First-principles data

Within r²SCAN, BeCd3S3Se (space group R3m) is found to have a volume of 23.0 Å³ per atom.
Within MACE-MPA-0 (machine-learned potential), ZnCu2CdO4 (space group Pmm2) is found to have an energy of formation of -0.84 eV per atom.
As measured, unstrained HfO2 (P21/c) has a volume of 11.53 Å³/atom (diffraction). o-HfO2 (space group Pca2_1) (-0.75% (001) biaxial strain) was studied in GGA-PBEsol, where its volume equals 10.9 Å³ per atom.
PdNi3Si4 (space group Pm) (+1.2% axial strain in the [010] direction) was studied in GGA-PBEsol, where its volume equals 12.6 Å³ per atom.
Within GGA-PBEsol, LiBiCr4O8 (space group I-4m2) is found to have a largest spin moment on one atom of 2.689 μB.
wurtzite SiGe (ε_biax = -2.4% in the (0001) plane, all other strains zero) was studied in GGA-PBE, where its lowest optical phonon at the zone centre (negative if imaginary) equals 68.04 cm⁻¹.
GaInNAs (space group P3m1) was studied in GGA-PBEsol, where its theoretical band gap equals 0.00 eV.
AlGaIn2Se6 (space group P-6m2) was studied in rSCAN (remark: doubtful: it includes the strain energy of another functional's geometry), where its energy of formation equals -0.61 eV per atom.
Within PET-OMAD-S (machine-learned potential), VMgNaO4 (space group Cmcm) is found to have a volume of 11.9 Å³ per atom.
Within MACE-MPA-0 (machine-learned potential), AgSbSeTe (space group P3m1) (-2% (0001) biaxial strain) is found to have an energy relative to the unstrained cell of 4.765 meV/atom and a mean in-plane stress, positive in tension of -1.421 GPa.
Experimentally, unstrained GaS (hexagonal layered, P63/mmc) has a highest zone-centre phonon of 360 cm⁻¹ (300 K, Raman spectroscopy). β-GaS (space group P6_3/mmc) (ε_biax = +4.5% in the (0001) plane, all other strains zero) was studied in PET-OMAD-S+D3(BJ) (machine-learned potential) (remark: without LO-TO splitting), where its top optical phonon equals 335 cm⁻¹.
Within LDA, HfVCSi (space group R3m) is found to have a density of states within about 0.2 eV of the Fermi level of 0.799 states/eV per atom, a mean Fermi velocity of 2.541 10⁵ m/s and a largest spin moment on one atom of 0.066 μB.
Within LDA (VWN), IrOTe (space group P3m1) is found to have a density of states within about 0.2 eV of the Fermi level of 1.077 states/eV per atom and a mean Fermi velocity of 2.274 10⁵ m/s.
Within GGA-PBE, In2BaSbP (space group P6_3mc) is found to have an elastic constant C33 of 68.92 GPa, an elastic constant C44 of 23.60 GPa, a longitudinal speed of sound in a polycrystal of 3.602 km/s and a hole mass (harmonic mean over directions) of 0.254 m_e.
Experimentally, unstrained Al2Pt (Fm-3m) has a band gap of 0 eV (a metal, no gap). fluorite-type Al2Pt (+1% (001) biaxial strain) was studied in MS2, where its theoretical band gap equals 0.00 eV.
Within LDA, HfWO5 (space group Pmn21) (-0.5% biaxial strain in the (010) plane) is found to have a lattice constant a of 3.793 Å, a lattice constant b of 3.881 Å, a lattice constant c of 13.06 Å, a density of 7.642 g/cm³, a mean distance to the nearest neighbour of 1.882 Å and a shortest distance from W to its first shell of neighbours of 1.777 Å.
Within mBJ, SnZrBa2O6 (space group P4/mmm) (ε_biax = +2.4% in the (001) plane, all other strains zero) is found to have a mean electron mass of 0.33 electron masses.
Within MACE-MPA-0 (machine-learned potential), chalcopyrite CuBS2 (-0.5% (001) biaxial strain) is found to have a volume of 14.2 Å³ per atom.
Within PET-MAD-S 1.6 (machine-learned potential), Ru3SiGe4 (space group P3m1) is found to have a lowest optical phonon at the zone centre (negative if imaginary) of 46.01 cm⁻¹.
Fe2LiNaAs2 (space group P4mm) was studied in WC, where its density of states within about 0.2 eV of the Fermi level equals 0.560 states/eV per atom.
Zn3MgSe2Te2 (space group P3m1) (+2.4% (0001) biaxial strain) was studied in GGA-PBEsol, where its lattice constant a equals 4.280 Å, its lattice constant c equals 27.23 Å, its density equals 4.871 g/cm³, its mean distance to the nearest neighbour equals 2.545 Å, its shortest distance from Te to its first shell of neighbours equals 2.626 Å and its longest distance from Te to its first shell of neighbours equals 2.793 Å.
Within GGA-PBE, a 2D sheet of CrCl3 (lattice parameters set to CrBr3 values) is found to have a mean distance to the nearest neighbour of 2.407 Å, a height between the outermost atoms of 2.588 Å and a mean distance from the Cl site to its 2 nearest neighbours of 2.407 Å.
Al5GaPSb4As (space group Pm) (+1.5% (100) biaxial strain) was studied in HSE06@PBE, where its theoretical band gap equals 0.90 eV.
Within PET-OMAD-S (machine-learned potential), W2GeSi3 (space group Amm2) is found to have a volume of 13.8 Å³ per atom.